Crystal, Space group, Case, Theory, Remark, Result, measured
Cu7In3, "C2, monoclinic", under uniaxial strain of -1% in the [010] direction, GGA-PBE, -, volume per atom 15 Å³ per atom, unstrained Cu7In3 (P-1): volume 14.67 Å³/atom (diffraction)
T2-MgAl2C2, P-3m1, -, revPBE, -, formation energy -0.1 eV/atom, -
BaSr2P2O8, "R-3m, rhombohedral", +4.5% (0001) biaxial strain, r²SCAN, -, average electron effective mass 0.43 m0, -
Ge4C, "Imma, orthorhombic", -, r²SCAN, doubtful: it includes the strain energy of another functional's geometry, formation energy 0.6 eV/atom, -
LiNbCl6, "R-3, rhombohedral", -, revTPSS, -, average electron effective mass 1.58 m0, -
KAuS, Cmcm, -, GGA-PBEsol, -, a-axis lattice constant 6.266 Å; unit-cell edge length b 7.850 Å; cell parameter along the c axis 6.561 Å; crystal density 5.518 g/cm^3; mean NN distance 2.600 Å; shortest K nearest-neighbour distance 3.193 Å, "a = 6.304, b = 7.85, c = 6.52 Å (diffraction, on the paper's own axes)"
NaCdSb, "Pnma, orthorhombic", +0.8% (001) biaxial strain, PBEsol+D3(BJ), doubtful: the gap is so narrow that the bands may be crossed or inverted, calculated bandgap 0.0 eV, -
Ho3FeB7, "Cmcm, orthorhombic", -, GGA-PBE, -, volume per atom 11 Å³ per atom, -
InGa3Al2N6, P3m1, -1.5% biaxial strain in the (0001) plane, HSE06@PBE, -, calculated lowest direct bandgap 2.132 eV, -
Ba2GaSbO6, "P4/mmm, tetragonal", in the Ba2InSbO6 lattice, SevenNet-l3i5 (machine-learned potential), without LO-TO splitting, highest optical phonon frequency at Γ 567 1/cm, -
GeS, "R3m, rhombohedral", "+1.5% biaxial strain in (0001), no Poisson relaxation", GW (G0W0 from PBE), "doubtful: the step to a band edge, which was taken from another method's bands, may not hold here", calculated lowest direct bandgap 0.260 eV, "unstrained GeS (Pnma): smallest direct gap 1.59 eV (single crystal, 295 K, photoreflectance)"
Sn5CdO6, "Pm, monoclinic", -, r2SCAN+D3(BJ), -, formation energy -1.4 eV/atom, -
wurtzite AlN, P63mc, -, DFT-LDA, without LO-TO splitting, highest optical phonon frequency at Γ 732 1/cm, "AlN (F-43m): highest zone-centre phonon 646 cm⁻¹ (film, infrared spectroscopic ellipsometry)"
AlH3, "R-3c, rhombohedral", -2.4% (0001) biaxial strain, GGA-PBE, without LO-TO splitting, highest optical phonon frequency at Γ 1974 1/cm, -
Ta2CoCu, "P4/mmm, tetragonal", -, EAM (force field), doubtful: it relaxed to a cell whose proportions differ from the given one's by over 8%, bulk modulus B 134 GPa, -
ordered W0.25Mo0.75O3, -, "freestanding sheet, +2% in-plane uniaxial strain perpendicular to the shortest lattice vector", HSEsol, -, calculated lowest direct bandgap 1.896 eV, -
GaSbP2, "P-4m2, tetragonal", -, PET-OMat-S (machine-learned potential), -, formation energy 0.1 eV/atom, -
NbMoS2Se2, "P3m1, trigonal", -2.4% (0001) biaxial strain, PBE+D3(BJ), -, density of states within about 0.2 eV of the Fermi energy 0.456 states/eV per atom; strain-induced change in total energy 16.84 meV/atom; average of the two in-plane principal stresses (tension taken as positive) -5.865 GPa, -
ScTaO4, C2/m, -, MACE-MPA-0 (machine-learned potential), -, formation energy -3.4 eV/atom, -
ordered Ba0.5Ca0.5TiO3, "Imm2, orthorhombic", -1% (100) biaxial strain, GGA-PBEsol, -, largest O–ligand distance in the first coordination shell 1.959 Å; εzz (z normal to the (100) plane) -0.173 %, -
ordered Mg0.5Zn0.5O, "P3m1, trigonal", "P3m1-type order, 33% pairs of dissimilar atoms", GGA-PBEsol, -, formation energy -2.1 eV/atom, -
NbSnSe2Te2, -, "freestanding sheet, isotropic in-plane strain of +2.4%", DFT-LDA, doubtful, vacuum work function 5.3 eV, -
GeSi2N4, "R3m, rhombohedral", at p = 8 GPa, TPSS, -, directional harmonic mean hole mass ⟨1/mh*⟩⁻¹ 0.856 m0, -
RbClF2, "R-3m, rhombohedral", -, PET-MAD-S 1.6 (machine-learned potential), -, elastic stiffness coefficient c44 13.67 GPa; Poisson's ratio (Voigt–Reuss–Hill average) 0.286; longitudinal wave speed cL in a polycrystal 3.470 km/s; transverse acoustic velocity vT in polycrystalline form 1.901 km/s; Debye temperature ΘD from the average sound velocity 236.4 K, -
ZrTe2, "P-3m1, trigonal", "+1% biaxial strain in (0001), no Poisson relaxation", PBE+D3(BJ), -, mean NN distance 2.889 Å; shortest Te nearest-neighbour distance 2.889 Å; largest Te–ligand distance in the first coordination shell 2.889 Å, -
Ag2NiSn, "F-43m, cubic", in the Cu2NiSn lattice, GGA-PBEsol, -, magnetic moment per atom 0.0 μ_B/atom, -
SrTl, "Pm-3m, cubic", -, GGA-PBE, without LO-TO splitting, highest optical phonon frequency at Γ 86 1/cm, -
Nb2RuAg, "P4/mmm, tetragonal", -, r²SCAN, -, "crystal density 9.789 g/cm^3; mean NN distance 2.763 Å; a-axis lattice constant 2.902 Å; cell parameter along the c axis 7.952 Å; ⟨dNN⟩ (Ag site, 12-fold coordination) 2.970 Å", -
ordered NbWS2.5Te0.5Se, "Pm, monoclinic", sheared by +1.12% between the [010] and [100] axes, PBE+D3(BJ), -, density of states within about 0.4 eV of the Fermi energy 0.340 states/eV per atom; strain-induced change in total energy 0.515 meV/atom; shearing stress (τ) 0.735 GPa, -
Cd2AsI, "P3m1, trigonal", -, AM05, -, lowest ω_opt(Γ) (< 0 if imaginary) 34.59 1/cm, -
InAlNSb, "P3m1, trigonal", "+2% strain along the [0001] axis, no transverse cell relaxation", GGA-PBE, without LO-TO splitting, highest optical phonon frequency at Γ 628 1/cm, -
TiNbAl6, "P4/mmm, tetragonal", -, PET-OMat-S (machine-learned potential), without LO-TO splitting, highest optical phonon frequency at Γ 350 1/cm, -